First-principles data

Task: estimate the rVV10 result for C18H8Se4 [P2_1/c, no. 14].
Answer: mean atomic volume 12.6 Å3/atom

Task: estimate the PET-MAD-S 1.6 (machine-learned potential) result for HgSnGePAs [Pm].
Answer: mean atomic volume 24.9 Å3/atom

Task: estimate the r2SCAN result for AgCu2Al4 [R-3m].
Answer: mean atomic volume 16.6 Å3/atom

Task: estimate the PBEsol result for MoNi [Pm-3m, no. 221].
Answer: mean atomic volume 12.9 Å3/atom

Task: estimate the EAM (force field) result for μ-Fe6Ta7.
Answer: mean atomic volume 14.4 Å3/atom

Task: estimate the PBEsol result for Ba2Nb5O9 [P4/mmm] (+3% biaxial strain in the (001) plane).
Answer: mean atomic volume 13.7 Å3/atom
In the lab, unstrained Ba2Nb5O9 (P4/mmm) shows a volume of 13.29 Å³/atom (diffraction).

Task: estimate the optB86b-vdW result for HfTiTa2Si8 [P2].
Answer: mean atomic volume 14.8 Å3/atom

Q: What does PET-OMAD-S (machine-learned potential) give for Cr3Si-type V3Ge (+1.5% uniaxial deformation along [110])?
A: The mean atomic volume is 13.1 Å3/atom.
Measurements on unstrained V3Ge (Pm-3n) find a volume of 13.55 Å³/atom (diffraction).

Task: estimate the LDA result for BaSr3Au4Si4 [C2/m].
Answer: mean atomic volume 24.0 Å3/atom

Task: estimate the r2SCAN result for Fe2VTiTa4 [P4/mmm, no. 123].
Answer: mean atomic volume 15.2 Å3/atom

Task: estimate the PBEsol result for TaTi4C5 [I4/m, no. 87].
Answer: mean atomic volume 10.1 Å3/atom

Task: estimate the PBEsol result for Mo3Ti [Immm, no. 71].
Answer: mean atomic volume 15.3 Å3/atom

Q: What does rev-vdW-DF2 give for HgB2C8N8 [P-3m1] (at 1.5 GPa)?
A: The mean atomic volume is 15.5 Å3/atom.

Q: What does OFR2 give for BiNiO3 [Pm-3m]?
A: The mean atomic volume is 10.7 Å3/atom.

Q: What does PET-OMat-S (machine-learned potential) give for magnesium tetraboride (MgB4) [Pnma, no. 62] (+3.6% isotropic strain within the (001) plane)?
A: The mean atomic volume is 9.4 Å3/atom.
Experimentally, unstrained MgB4 (Pnma) has a volume of 9.04 Å³/atom (diffraction).

Task: estimate the HSE06 result for ScYLa2O6 [P-6m2, no. 187] (-3% uniaxial deformation along [0001]).
Answer: mean atomic volume 19.2 Å3/atom